When VS2 (P-3m1) is measured, the highest zone-centre phonon is 390 cm⁻¹ (powder, 5 K, far-infrared absorption in a CsI pellet). 2H-VS2 (P63/mmc) was studied in r²SCAN+D3(BJ) (remark: without LO-TO splitting), where its maximum zone-center phonon frequency (no LO-TO splitting) equals 445 1/cm.
TiZrTa2N4 (Pmm2) was studied in PBEsol (remark: without LO-TO splitting), where its maximum zone-center phonon frequency (no LO-TO splitting) equals 693 1/cm.